{"compound": "Mo₃Au₅ intermetallic", "space_group": "Pmm2", "method": "HSE06", "calculated band gap [eV]": 0.00}
{"compound": "NbIrCoAl intermetallic", "space_group": "P4₂/mmc", "method": "PET-OMat-S (machine-learned potential)", "frequency of the lowest Γ-point optical mode (negative values denote imaginary frequencies) [1/cm]": 72.32}
{"compound": "MgAl2SiO6", "space_group": "R-3", "method": "PBEsol", "incompressibility [GPa]": 199}
{"compound": "Fe₁₄CoNi intermetallic", "space_group": "I4/mmm", "system": "+2% biaxial strain in the (001) plane, other dimensions held", "method": "r2SCAN", "magnetization M [μB/atom]": 2.47}
{"compound": "Mn₃Ag₄In intermetallic", "space_group": "I4/mmm", "method": "PBEsol", "remark": "not the ground state", "magnetization M [μB/atom]": 1.45}
{"compound": "SnSc2Se2Te2", "space_group": "P1", "method": "r2SCAN", "total energy with respect to the Imm2-ordered phase [meV/atom]": 9.916}
{"compound": "C₄H₃BrN₂", "space_group": "P2₁/c", "system": "at 3 GPa", "method": "r2SCAN+D3(BJ)", "calculated lowest direct band-gap energy E_dir [eV]": 3.389}
{"compound": "BaLi₂GeSSe₃", "space_group": "P1", "method": "LAK", "hole effective mass (harmonic mean over directions) [m_0]": 0.869}
{"compound": "B19 VPt", "system": "at 5 GPa", "method": "r2SCAN", "largest V–ligand distance in the first coordination shell [Å]": 2.765, "ΔV/V [%]": -1.829}
{"compound": "TaVCo2", "space_group": "P21/m", "system": "at 8 GPa", "method": "PBEsol", "cell volume per atom [Å^3/atom]": 12.4}
{"compound": "uranium copper silicide UCu₂Si₂", "space_group": "P4/nmm", "method": "HSE06", "magnetization M [μB/atom]": 0.44, "measured": "UCu2Si2 (I4/mmm): saturation moment per atom = 0.31 μB (single crystal, 4.2 K, magnetisation)"}
{"compound": "Rh", "space_group": "Im-3m", "method": "TPSS", "remark": "doubtful", "DOS near EF (about ±0.2 eV) [states/eV per atom]": 1.741, "highest spin magnetic moment among all atomic sites [Bohr magnetons]": 0.619}
{"compound": "tantalum tin platinum sulfide TaSn₂Pt₂S₁₀", "space_group": "C2/m", "method": "SCAN+rVV10", "DOS near EF (about ±0.4 eV) [states/eV per atom]": 0.269}
{"compound": "ordered Pb₃Cd₂Se₂Te₀.₅S₂.₅", "space_group": "Pm", "method": "r2SCAN", "avg. NN distance at the Cd site (6 neighbors) [Å]": 2.883}
{"compound": "Cs₂GeClBr₃", "space_group": "Immm", "method": "GAM", "ΔEf [eV atom⁻¹]": -1.43}
{"compound": "Cs₂FeBrF₆", "space_group": "I4/mmm", "system": "spins alternating (101) planes", "method": "LDA+U", "calculated band gap [eV]": 1.73}
{"compound": "Ag₄Pt₃ intermetallic", "space_group": "Imm2", "method": "GAM", "DOS near EF (about ±0.2 eV) [states/eV per atom]": 0.559}
{"compound": "zirconium rhenium aluminum silicide Zr₃ReAl₃Si₂", "space_group": "P-62m", "system": "+1% uniaxial strain along [0001]", "method": "HSE06", "cell volume per atom [Å^3/atom]": 17.2}
{"compound": "Sc₄PtAuAg₆ intermetallic", "space_group": "I4mm", "method": "PET-OMat-S (machine-learned potential)", "remark": "without LO-TO splitting", "highest-frequency Γ mode without LO–TO splitting [1/cm]": 228}
{"compound": "C24H28N2O4", "space_group": "C2/c", "system": "at 3 GPa", "method": "optB88-vdW", "hole effective mass (harmonic mean over directions) [m_0]": 2.091}
{"compound": "silver aluminum sulfide Ag₃AlS₄", "space_group": "Pc", "method": "PBEsol", "cell volume per atom [Å^3/atom]": 21.3}
{"compound": "Hg2Be3Se3Te2", "space_group": "Cm", "system": "-1% uniaxial strain along [010]", "method": "SevenNet-0 (machine-learned potential)", "cell volume per atom [Å^3/atom]": 24.0}
{"compound": "indium gallium aluminum arsenide InGa₂Al₃As₆", "space_group": "P3m1", "system": "-0.8% uniaxial strain along [11-20]", "method": "r2SCAN", "hole effective mass (harmonic mean over directions) [m_0]": 0.270, "E(ε) − E(0) [meV/atom]": 0.549, "uniaxial normal stress (compression negative) [GPa]": -0.911}
{"compound": "Cs₂AuBi intermetallic", "space_group": "Cmcm", "method": "r2SCAN", "hole effective mass (harmonic mean over directions) [m_0]": 1.357, "modulus of rigidity (Hill average) [GPa]": 4.16, "polycrystalline Young's modulus (Hill) [GPa]": 11.26, "ν_VRH": 0.352, "speed of sound (longitudinal, polycrystalline) [km/s]": 1.710}
{"compound": "Al₃B₂P₅", "space_group": "I-4m2", "system": "on the lattice of Al3B2As5", "method": "TASK", "electron effective mass [m_0]": 0.35}
{"compound": "CuAg3", "space_group": "Pm-3m", "method": "LDA", "ΔEf [eV atom⁻¹]": 0.07}
{"compound": "PuZn₂ intermetallic", "space_group": "P6/mmm", "method": "PBEsol", "incompressibility [GPa]": 82}
{"compound": "Zn₂GaMg intermetallic", "space_group": "Pmma", "system": "+2% uniaxial strain along [001]", "method": "HSE06", "calculated band gap [eV]": 0.00}
{"compound": "Cu₂HgGeS₂Se₂", "space_group": "Fmm2", "method": "B3PW91", "calculated band gap [eV]": 1.12}
{"compound": "Ni₃Zn intermetallic", "space_group": "I4/mmm", "method": "PBEsol", "DOS near EF (about ±0.2 eV) [states/eV per atom]": 0.983, "electron spin polarization in an energy window around EF [%]": -48.18, "highest spin magnetic moment among all atomic sites [Bohr magnetons]": 0.351, "MAE (positive for easy axis) [meV/atom]": -0.005, "magnetocrystalline anisotropy energy density (positive for an easy axis) [MJ/m³]": -0.079, "local orbital moment on the most magnetic species [Bohr magnetons]": 0.023}
{"compound": "C₁₃H₁₀N₄O₅", "space_group": "C2", "system": "-3% biaxial strain in the (010) plane", "method": "PET-MAD-S 1.6+D3(BJ) (machine-learned potential)", "cell volume per atom [Å^3/atom]": 9.3, "measured": "unstrained C13H10N4O5 (C2): volume = 9.89 Å³/atom (120 K, diffraction)"}
{"compound": "chromium zirconium sulfide Cr₂ZrS₄", "space_group": "C2/m", "system": "spins ferromagnetic", "method": "PBEsol", "DOS near EF (about ±0.4 eV) [states/eV per atom]": 0.493, "electron spin polarization in an energy window around EF [%]": 4.59, "highest spin magnetic moment among all atomic sites [Bohr magnetons]": 2.708}